formula	space group	system	measured	functional	calculated bandgap [eV]
CoNiCu4Al4	Cm, monoclinic	-0.5% axial strain in the [001] direction	-	r²SCAN	0.0
Yb2NiPdSb2	P-4m2, tetragonal	constrained to the Yb2PdPtSb2 lattice	-	HSE06	0.0
LiMnBiO	Pmma, orthorhombic	-	-	HSE06	0.0
In2ZnN	Cmcm	-3% uniaxial strain along [100]	-	r²SCAN	0.0
Ni2In3	P-3m1, trigonal	+1.5% axial strain in the [11-20] direction	-	HSE06	0.0
6H-carborundum	P6_3mc, hexagonal	+5.4% shear, axes [11-20] and [1-100]	unstrained SiC (6H, P63mc): band gap 3.0 eV (UV-Vis-NIR transmission)	HSE06	2.4
MgIn2S3	P-3m1, trigonal	constrained to the MgY2S3 lattice	-	HSE06	0.0
Zr3PO	R-3, rhombohedral	-	-	AM05	0.0
RbLiCuAs	P21/m	+3% biaxial strain in the (001) plane	-	PBEsol	0.4
La2Ni4AlSi3	P-4m2	-	-	PBEsol	0.0
La2Pd2Sn	P4/mbm, tetragonal	-	-	HSE12	0.0
plumbous oxide	Cmce, orthorhombic	constrained to the SnO lattice	unstrained PbO (litharge (α, tetragonal), P4/nmm): band gap 1.9 eV	LDA	1.4
ZnGeAs2	Ama2	-	ZnGeAs2 (I-42d): band gap 1.16 eV (thermal gap, extrapolated to 0 K, conductivity)	PBEsol	0.0
FeRu5Sn6	C2/m, monoclinic	-	-	r²SCAN	0.0
InPbSb	P6_3mc, hexagonal	-	-	HSE06	0.0
PbHgZnTe3	I4mm, tetragonal	under 1 GPa pressure	-	HSE06	0.0